DFT results

Formula  Space group  Case  Method  Remark  Result  lab value
cadmium tin selenide (Cd5Sn3Se8)  R-3m  -  PET-OMat-S (machine-learned potential)  -  lowest optical phonon at the zone centre (negative if imaginary) -25.51 cm⁻¹  -
Ag-Al-In compound Ag2AlIn  R3m  -  PET-MAD-S 1.6 (machine-learned potential)  -  lowest optical phonon at the zone centre (negative if imaginary) 76.37 cm⁻¹  -
Cd3S2Te  Imm2  -  r2SCAN  -  density 5.167 g/cm³; mean distance to the nearest neighbour 2.593 Å; lattice constant a 4.321 Å; lattice constant b 12.97 Å; lattice constant c 6.068 Å; mean distance from the Cd site to its 4 nearest neighbours 2.646 Å  -
potassium copper arsenide (K2CuAs)  Cmcm  -  r²SCAN+D3(BJ)  -  formation energy -0.45 eV/atom  -
MgBe3S2Te2  R3m  -  PBEsol  -  elastic Debye temperature 324.3 K  -
ScIrCoGa  F-43m  -  PBEsol  -  elastic Debye temperature 390.7 K  -
Fe-Pd-Al compound FePd2Al3  P-3m1  -  MACE-MPA-0 (machine-learned potential)  not the ground state  formation energy -0.67 eV/atom  -
Al2B2AsBi3  C2  on the lattice of Ga2B2AsBi3  r2SCAN  without LO-TO splitting  highest zone-center phonon frequency 545 cm-1  -
YHfInAl  P4mm  -  HSE06  -  theoretical band gap 0.00 eV  -
Sc-Au-Ag compound Sc2Au3Ag  P4mm  -  PBEsol  -  resistivity times mean free path, ρλ (in the basal plane) 15.32 10⁻¹⁶ Ω m²; resistivity times mean free path, ρλ (along c) 24.14 10⁻¹⁶ Ω m²; Poisson's ratio (Hill average) 0.320  -
Mg-Pd-Zn compound Mg3Pd4Zn2  P-3m1  -  PET-MAD-S 1.6 (machine-learned potential)  without LO-TO splitting  highest zone-center phonon frequency 320 cm-1  -
Ta-Rh-Pt compound TaRhPt2  P4/mmm  -  SevenNet-l3i5 (machine-learned potential)  -  elastic constant C44 74.62 GPa; Poisson's ratio (Hill average) 0.384; longitudinal speed of sound in a polycrystal 4.529 km/s; transverse speed of sound in a polycrystal 1.969 km/s; elastic Debye temperature 264.7 K  -
Bi2O2Se  I4/mmm  -  PBEsol  -  volume 18.2 Å³/atom  volume 18.49 Å³/atom (diffraction)
CdI2-type HfS2  -  +3.6% uniaxial strain along [1-100]  HSE06+D3(BJ)  -  theoretical band gap 1.83 eV  unstrained HfS2 (P-3m1): band gap 2.02 eV (300 K, transmittance and thermoreflectance)
Ta-Pd-In compound TaPd2In  P4/mmm  -  OFR2  -  theoretical band gap 0.00 eV  -
MgY3N  Pm-3m  -  PET-OMAD-S (machine-learned potential)  -  longitudinal speed of sound in a polycrystal 5.600 km/s; transverse speed of sound in a polycrystal 3.333 km/s; elastic Debye temperature 390.9 K  -
platinum aluminum silicide (PtAlSi)  F-43m  -  SG4  -  formation energy -0.75 eV/atom  -
CsKS  R-3m  -  PBEsol  -  theoretical band gap 2.14 eV  -
lead zinc telluride (PbZnTe2)  P-4m2  -  r2SCAN  -  formation energy -0.37 eV/atom  -
Ba-Mg-La compound BaMg4La  F-43m  -  HSE06  without LO-TO splitting  highest zone-center phonon frequency 254 cm-1  -
lutetium aluminum oxide (LuAlO3)  P2_1/m  -  PBEsol  -  theoretical band gap 4.04 eV  -
nickel cobalt oxide (NiCoO2)  R-3m  +2.4% biaxial strain in the (0001) plane  HSE06  -  volume 9.8 Å³/atom  -
zirconium titanium telluride (ZrTiTe4)  P2/m  -1% uniaxial strain along [001]  optB88-vdW  -  energy relative to the unstrained cell 0.687 meV/atom; uniaxial stress, positive in tension -0.738 GPa  -
Ga3TeSe2  Cm  -1% biaxial strain in the (001) plane  r²SCAN+D3(BJ)  -  energy relative to the unstrained cell 1.139 meV/atom; mean in-plane stress, positive in tension -0.703 GPa  -
Li2Al2Se3Te  C2  -  PET-MAD-S 1.6 (machine-learned potential)  -  shear modulus (Hill average) 16.54 GPa; Young's modulus (Hill average) 42.81 GPa; Poisson's ratio (Hill average) 0.294; longitudinal speed of sound in a polycrystal 3.962 km/s; transverse speed of sound in a polycrystal 2.139 km/s; elastic Debye temperature 243.7 K  -
W-Cu-Ni compound WCuNi2  I-4m2  on the lattice of WPtNi2  HSE06  -  density of states within about 0.2 eV of the Fermi level 0.508 states/eV per atom; spin polarisation near the Fermi level -39.43 %; largest spin moment on one atom 0.205 μB  -
InScAl3N5  R3m  -  PBEsol  without LO-TO splitting  highest zone-center phonon frequency 805 cm-1  -
titanium carbide (Ti2C)  Fd-3m  -  r²SCAN+SOC  -  density of states within about 0.4 eV of the Fermi level 0.495 states/eV per atom  -
Cu3Au-type MnNi3  -  +1% uniaxial strain along [110]  optB88-vdW  -  density of states within about 0.2 eV of the Fermi level 1.087 states/eV per atom; mean Fermi velocity 2.459 10⁵ m/s; spin polarisation near the Fermi level 4.11 %; largest spin moment on one atom 3.181 μB; energy relative to the unstrained cell 0.781 meV/atom; uniaxial stress, positive in tension 2.228 GPa  unstrained MnNi3 (Pm-3m): ordered moment 3.18 μB (powder, for Mn, ordered, W = 0.905, neutron diffraction)
scandium indium aluminum nitride (Sc2InAlN4)  P3m1  -  HSE06  -  theoretical smallest direct gap 2.765 eV  -
Mg2SSe  P-4m2  +1% biaxial strain in the (100) plane  HSE06  -  theoretical band gap 3.73 eV  -
niobium vanadium nitride (Nb2V4N3)  C2  -  r2SCAN  -  density of states within about 0.4 eV of the Fermi level 0.563 states/eV per atom; highest zone-centre vibration of the computed cell 705.7 cm⁻¹; energy of mixing from Nb2N and V2N in the P-31m structure 63.18 meV/atom  -